Computed values

* Sr2GaSbO6 (Fm-3m): GW (G₀W₀@PBE) computed lowest direct bandgap 2.697 eV
* GeSn2Te3 (P-3m1), -1.2% strain applied along the [1-100] axis: DFT (PBE) (remark: doubtful: the gap is so narrow that the bands may be crossed or inverted) computed lowest direct bandgap 0.199 eV
* O7Sn5Zn2 (C2/m): DFT (r2SCAN) computed lowest direct bandgap 0.699 eV
* zinc aluminate spinel, (001) in-plane biaxial strain of -2.4%: HSE06@PBE computed lowest direct bandgap 6.182 eV
* I6Mg2Pb (R3m): PBE+D3(BJ) computed lowest direct bandgap 2.816 eV
* matlockite-type BaBrF: HSE06@PBE computed lowest direct bandgap 6.067 eV [measured: band gap = 8.3 eV (excitation spectrum threshold)]
* Y2Si2O7 (P21/m): hybrid DFT (HSE06) computed lowest direct bandgap 7.185 eV
* NiAs-type magnesium telluride: GW (G₀W₀@PBE) computed lowest direct bandgap 3.018 eV [measured: MgTe (F-43m): band gap = 3.67 eV (2 K)]
* AlInPSb (Pmm2), (001) in-plane biaxial strain of -1%: GW (G₀W₀@PBE) computed lowest direct bandgap 0.651 eV
* orthorhombic silver(I) sulfate, (100)-plane biaxial strain: -3%, cell clamped out of plane: HSE06@PBE computed lowest direct bandgap 3.330 eV
* AsIn3P2 (Imm2): GW (G₀W₀@PBE) computed lowest direct bandgap 0.816 eV
* gray selenium (Se): DFT (LDA) computed lowest direct bandgap 0.377 eV [measured: smallest direct gap = 1.95 eV (at an unstated temperature)]